First-principles data

Within r2SCAN meta-GGA, Cd2Mg2O5Zn (Imm2) is found to have a mean atomic volume of 13.4 A^3/atom.

Within DFT-LDA, Al4B2Hf3 (R32) is found to have an electronic density of states near the Fermi level (within about 0.4 eV) of 0.156 states/eV per atom.

Within MACE-MPA-0+D3(BJ) (machine-learned potential), F6SrVZn (P312) is found to have a mean atomic volume of 14.9 A^3/atom.

Ge4Sn3 (R-3m) was studied in PET-OMAD-S (machine-learned potential) (remark: without LO-TO splitting), where its top zone-centre optical mode equals 255 cm⁻¹.

Within GFN1-xTB (tight binding), As2Ga4PSb (I-4) is found to have a G_H of 28.45 GPa, a Young's modulus E in the Hill approximation of 73.63 GPa, a maximum zone-centre phonon frequency ω_max of the modelled cell of 291.2 cm⁻¹, a ΔE_mix vs. I-42m Ga4P3Sb and I-42m Ga4As3Sb of -5.902 meV/atom, a VRH Poisson's ratio of 0.294 and a calculated Vickers hardness (empirical relation) of 4.296 GPa.

AgInTe2 (R-3m) was studied in r2SCAN meta-GGA (remark: doubtful), where its electronic density of states near the Fermi level (within about 0.2 eV) equals 0.457 states/eV per atom.

VP2 (C2/m) was studied in DFT-LDA, where its mean atomic volume equals 13.0 A^3/atom.

Within vdW-DF, MnPbTi (P63/mmc) (remark: doubtful) is found to have an electronic density of states near the Fermi level (within about 0.2 eV) of 0.882 states/eV per atom, a spin polarization P close to the Fermi level of -11.54 % and a maximum local spin moment of 3.415 Bohr magnetons.

Ga2HfNi4Y (P-6m2) was studied in r2SCAN meta-GGA, where its density ρ equals 8.800 g/cm^3, its average distance from each atom to its closest neighbor equals 2.505 angstrom, its unit-cell parameter a equals 4.074 angstrom, its lattice parameter c equals 8.423 angstrom and its Hf-site bond length averaged over the 14 nearest neighbours equals 2.850 angstrom.

Within r2SCAN meta-GGA, OPTa (P21/c) is found to have a calculated energy band gap of 0.00 eV.

Within MACE-MPA-0 (machine-learned potential), Y2SbO2 (I4/mmm) (on the lattice of Y2BiO2) (remark: without LO-TO splitting) is found to have a top zone-centre optical mode of 486 cm⁻¹.

Pt2S3Se3Ti (Cm) (-1.5% (001) biaxial strain) was studied in HSE06+D3(BJ), where its calculated energy band gap equals 1.11 eV.

Within GGA-PBEsol, AgCu5La4Pt2 (Fmm2) is found to have a K_0 of 83 GPa.

Pb2Se3Te2Zn3 (R3m) was studied in MACE-MPA-0+D3(BJ) (machine-learned potential), where its formation energy equals -0.38 eV atom⁻¹.

MoNbW4 (C2/m) was studied in HISS, where its mean atomic volume equals 15.9 A^3/atom.

Within BEEF-vdW, Ag3Au5V2 (Amm2) (remark: doubtful: the cells may be in different spin or electronic states, so their differences needn't come from the stated change) is found to have an electronic density of states near the Fermi level (within about 0.4 eV) of 0.696 states/eV per atom.

AlNbO4 (I-4m2) was studied in r2SCAN meta-GGA (remark: without LO-TO splitting), where its top zone-centre optical mode equals 711 cm⁻¹.

Within MACE-MPA-0 (machine-learned potential), BiCaIO2 (Cmcm) is found to have a K_0 of 44 GPa.

AlAs3Ga4N2 (C2) was studied in rev-vdW-DF2 (remark: doubtful: it includes the strain energy of another functional's geometry), where its ΔE_mix vs. I-4 Ga4AlN5 and I-4 Ga4AlAs5 equals 158.5 meV/atom.

hexagonal diamond Si (P63/mmc) was studied in HSE06 hybrid DFT, where its calculated energy band gap equals 0.96 eV. In the lab, it shows a band gap of 1.2 eV (4-layer polytype, optical transmission).

Within SOGGA, NiSiTi (P63mc) is found to have an electronic density of states near the Fermi level (within about 0.2 eV) of 0.324 states/eV per atom.

Within DFT-LDA, STe2 (Fmmm) is found to have a maximum zone-centre phonon frequency ω_max of the modelled cell of 227.9 cm⁻¹.

Within HSE06 hybrid DFT, Mg3SeTe5Zn3 (Cm) is found to have a calculated energy band gap of 2.00 eV.

Within r2SCAN meta-GGA, Cu3NbRu3Ta2Ti3 (Cmm2) is found to have a formation energy of -0.28 eV atom⁻¹.